Computed values

1. BCo3Hf (Pm-3m): mBEEF formation energy -0.37 eV per atom
2. CrFeMn2Ti2 (C2/m), fixed Zr2CrMn2Fe cell: r²SCAN (remark: doubtful) lowest optical phonon frequency at Γ (imaginary shown as negative) 72.47 cm-1
3. As2In3N (I-4m2): PET-OMAD-S (machine-learned potential) atomic volume 23.3 A^3/atom
4. MoRuTi2 (Fm-3m): GGA-PBEsol N(E) within ~0.2 eV of EF 0.947 states/eV per atom, mean carrier speed at the Fermi energy 4.841 10⁵ m/s, Voigt–Reuss–Hill shear modulus 72.96 GPa, isotropic Young's modulus in the Voigt–Reuss–Hill (VRH) scheme 196.1 GPa, elastic stiffness coefficient c11 348.0 GPa, elastic stiffness coefficient c12 139.6 GPa
5. AlIn2N5Sc2 (R-3m): LMBJ effective mass of electrons 0.64 m₀
6. Au4BaLa2Sn4Sr (C2/m): BEEF-vdW atomic volume 29.3 A^3/atom
7. Si4TiZr5 (P4/m): r²SCAN+SOC atomic volume 18.2 A^3/atom
8. dihafnium nitride (Hf2N) (P-3m1): GGA-PBEsol atomic volume 15.2 A^3/atom
9. Al4Rh2Ru (Cmmm): r²SCAN electron-phonon resistivity at 300 K 16.3 μΩ·cm
10. Al2InN5Sc2 (C2/m): GW (G0W0 from HSE06) calculated band gap Eg 3.28 eV
11. S2Se2WZr (P3m1), (0001) in-plane biaxial strain of +1.6%: GFN1-xTB (tight binding) (remark: doubtful: it relaxed to a cell whose proportions differ from the given one's by over 8%; without LO-TO splitting) maximum zone-center phonon frequency (no LO-TO splitting) 364 cm-1
12. AuMgSb (F-43m): r²SCAN EPC constant λ 0.149, electronic mean free path at T = 300 K 21.16 nm
13. K3Rb3S2Se3Te (R3), [1-100] axis strained uniaxially by +1.5%: r²SCAN lowest optical phonon frequency at Γ (imaginary shown as negative) 42.30 cm-1
14. HfPdPtZn (I-4m2): GGA-PBEsol (remark: doubtful) ρph(300 K) in the ab plane 31.62 μΩ·cm, phonon-limited electrical resistivity ρc at 300 K 159.5 μΩ·cm, EPC constant λ 0.167, electronic mean free path at T = 300 K 14.95 nm
15. AsMgNaO4 (I-4): PET-OMat-S+D3(BJ) (machine-learned potential) Voigt–Reuss–Hill shear modulus 17.68 GPa, isotropic Young's modulus in the Voigt–Reuss–Hill (VRH) scheme 47.16 GPa, elastic stiffness coefficient c11 79.25 GPa, elastic stiffness coefficient c12 35.62 GPa, elastic stiffness coefficient c13 38.61 GPa, elastic stiffness coefficient c33 51.20 GPa
16. AlBi2Ga4P2Sb (Cm): GGA-PBEsol formation energy -0.12 eV per atom
17. AlCoIrTi (F-43m), at 12 GPa: r²SCAN+rVV10 net magnetization 0.25 Bohr magnetons per atom
18. AgAuSn (R-3m): GGA-PBEsol ρ0λ along c 21.89 10⁻¹⁶ Ω m²
19. ZrMoSi2 (P21/m): HSE N(E) within ~0.2 eV of EF 0.226 states/eV per atom
20. CuMoO4-III (P-1), -1.5% biaxial strain in the (010) plane: r²SCAN (remark: not the ground state) atomic volume 10.9 A^3/atom; vs lab value: unstrained CuMoO4 (P-1): volume = 11.13 Å³/atom (diffraction)
21. Ga3AlSb4 (Amm2), +2.4% uniaxial strain along [001], other dimensions held: DFT-LDA (remark: without LO-TO splitting) maximum zone-center phonon frequency (no LO-TO splitting) 319 cm-1
22. CoFe2 (P-3m1), (0001) in-plane biaxial strain of +3%: HSE atomic volume 12.4 A^3/atom
23. Al3Si3Y2 (Pmmm): MACE-MPA-0 (machine-learned potential) formation energy -0.33 eV per atom
24. chalcopyrite zinc tin nitride, (001) in-plane biaxial strain of +1%: M06-SX atomic volume 13.4 A^3/atom